DFT results

According to DFT-r2SCAN, hexagonal AuNiO$_2$ [P6$_3$/mmc] has a total magnetic moment per atom of 0.3 μB per atom.
According to MACE-MPA-0 (machine-learned potential), rhombohedral Co$_2$Ni$_2$Ru [R$\bar{3}$m] (+1.6% biaxial (0001) strain at constant perpendicular cell length) (remark: without LO-TO splitting) has a highest phonon wavenumber at q = 0 (without LO–TO splitting) of 233 cm-1.
According to DFT-PBEsol, InCuSb2 [Cmmm] has a density of 7.210 g/cm3, a mean nearest-neighbour (NN) spacing of 2.623 Å, a unit-cell edge length a of 5.473 Å, a lattice constant b of 8.858 Å, a c-axis length of 4.008 Å and an average distance from the Cu site to its 6 nearest neighbors of 2.635 Å.
At the DFT-PBEsol level, tetragonal Au$_2$BaGaGe [I$\bar{4}$m2] shows a product of resistivity and electron mean free path in the ab plane of 10.88 10⁻¹⁶ Ω m², a c-axis resistivity scaling figure of merit (ρ$_{0λ}$) of 33.54 10⁻¹⁶ Ω m², a ν (Hill average) of 0.345, a polycrystalline longitudinal elastic wave velocity v$_l$ of 3.305 km/s, an aggregate shear-wave velocity V$_S$ of 1.609 km/s and a Θ$_D$ (elastic) of 190.8 K.
At the DFT-HSE06 level, rhombohedral Hg$_2$Pb$_3$SSe$_4$ [R3m] shows a cell volume per atom of 34 A^3/atom.
At the vdW-DF2 level, MnP-type SV (biaxially strained by -0.5% in the (001) plane) shows a calculated electronic band gap of 0.0 eV.
At the DFT-r2SCAN level, monoclinic BiO$_5$V [C2/c] (biaxially strained by -0.75% in the (001) plane) shows a static ε$_r$ of 13.
At the MACE-MPA-0 (machine-learned potential) level, V2Ru [P-3m1] (remark: without LO-TO splitting) shows a highest phonon wavenumber at q = 0 (without LO–TO splitting) of 260 cm-1.
At the DFT-r2SCAN level, rhombohedral CdSe$_2$Te$_3$Zn$_4$ [R3m] (remark: without LO-TO splitting) shows a highest phonon wavenumber at q = 0 (without LO–TO splitting) of 228 cm-1.
According to DFT (LDA), Ca6ZrSe8 [Fm-3m] (-2.25% biaxial strain in the (001) plane, other dimensions held) has a calculated electronic band gap of 1.5 eV.
According to HSE06+D3(BJ), 2H-S$_2$Ta (biaxially strained by +1.5% in the (0001) plane) has a calculated electronic band gap of 0.0 eV.
At the PET-MAD-S 1.6 (machine-learned potential) level, tetragonal Bi$_2$CuGa$_3$Te$_2$ [P$\bar{4}$m2] (remark: without LO-TO splitting) shows a highest phonon wavenumber at q = 0 (without LO–TO splitting) of 212 cm-1.
According to r²SCAN+SOC, Al2B2N2SbAs [Cm] has a density of states within about 0.2 eV of the Fermi energy of 0.028 states/eV per atom.
At the DFT-r2SCAN level, rhombohedral CdMgS$_5$Zn$_3$ [R3m] shows a unit-cell edge length a of 3.904 Å, a c-axis length of 48.33 Å, a density of 3.851 g/cm3 and a mean nearest-neighbour (NN) spacing of 2.371 Å.
According to DFT-r2SCAN, orthorhombic Cs$_2$FI$_3$V [Immm] (ε_[010] = +3%, uniaxial) has a lowest zone-centre optic mode frequency (negative when imaginary) of -39.15 cm-1.
At the DFT-r2SCAN level, orthorhombic CdHg$_3$S$_2$Se$_2$ [Cmm2] shows a lowest zone-centre optic mode frequency (negative when imaginary) of 13.63 cm-1.
According to DFT-PBEsol, hexagonal InN$_2$Ti$_4$Zn [P$\bar{6}$m2] (ε_[1$\bar{1}$00] = -3%, uniaxial) has a calculated electronic band gap of 0.0 eV.
According to DFT-r2SCAN, RuRh2Pd [P4/mmm] has a product of resistivity and electron mean free path in the ab plane of 4.279 10⁻¹⁶ Ω m² and a c-axis resistivity scaling figure of merit (ρ$_{0λ}$) of 7.239 10⁻¹⁶ Ω m².
At the HISS+SOC level, monoclinic OP$_2$Zr$_2$ [C2/m] (biaxially strained by -2% in the (100) plane) shows a cell volume per atom of 18 A^3/atom.
According to DFT-r2SCAN, trigonal S$_5$SeZn$_6$ [P3m1] (remark: without LO-TO splitting) has a highest phonon wavenumber at q = 0 (without LO–TO splitting) of 339 cm-1.
According to DFT-HSE06, β-HNb has a density of states within about 0.2 eV of the Fermi energy of 0.203 states/eV per atom and a Fermi velocity averaged over the Fermi surface of 7.668 10⁵ m/s.
At the PET-OMAD-S (machine-learned potential) level, L12 Ni3Sn [Pm-3m] (+1.6% uniaxial strain along [001]) shows a lowest zone-centre optic mode frequency (negative when imaginary) of 141.7 cm-1.
According to TM, α-Ti has a cell volume per atom of 17 A^3/atom. As measured, Ti (P63/mmc) has a volume of 17.66 Å³/atom (diffraction).
At the MGGAC level, monoclinic BGa$_2$InN$_3$P [Cm] shows a calculated electronic band gap of 0.6 eV.